Q: What does r²SCAN+rVV10 give for S-site P (site 1 of 2) in bowieite (dirhodium trisulfide) (1 in 24)?
A: The substitution energy is 0.7 eV.

Task: estimate the PBEsol result for Ti substituting for Sb in KB2SbO6 (R-3) (1 in 4).
Answer: net spin moment of the cell 0.999 μB and largest spin moment on one atom 0.079 μB

Q: What does r2SCAN give for In9Ir2Ba (#191)?
A: The lattice constant a is 8.919 Å and the lattice constant c is 4.327 Å.
Experiment gives In9Ir2Ba (P6/mmm) a = 8.855, c = 4.27 Å (293 K, diffraction).

Task: estimate the SevenNet-0 (machine-learned potential) result for ordered Cd0.5Zn0.5S0.75Se0.25 (#160).
Answer: shear modulus (Hill average) 19.12 GPa, Young's modulus (Hill average) 51.63 GPa, elastic constant C11 87.45 GPa, elastic constant C12 43.76 GPa, elastic constant C13 38.68 GPa and elastic constant C33 100.3 GPa

Q: What does EAM (force field) give for Ta2Mo3 (P4/mmm)?
A: The bulk modulus is 227 GPa.

Q: What does HSE06 give for a neutral vacant Pd site (site 1 of 3) in Pd4Yb3 (#148) (28-atom cell) (remark: doubtful: the average over energy may be far from the value at the Fermi level itself, and can even change the other way)?
A: The density of states within about 0.4 eV of the Fermi level is 0.564 states/eV per atom.

Task: estimate the PET-OMat-S (machine-learned potential) result for In2Se (Cmcm).
Answer: formation energy -0.3 eV/atom

Task: estimate the PBEsol result for Co substituting for Ge in chalcopyrite CdGeP2 (I-42d) (1 in 8) (remark: doubtful: the moment doesn't fit the electron count, so bands are partly filled on this k-mesh).
Answer: net spin moment of the cell 0.840 μB and largest spin moment on one atom 0.423 μB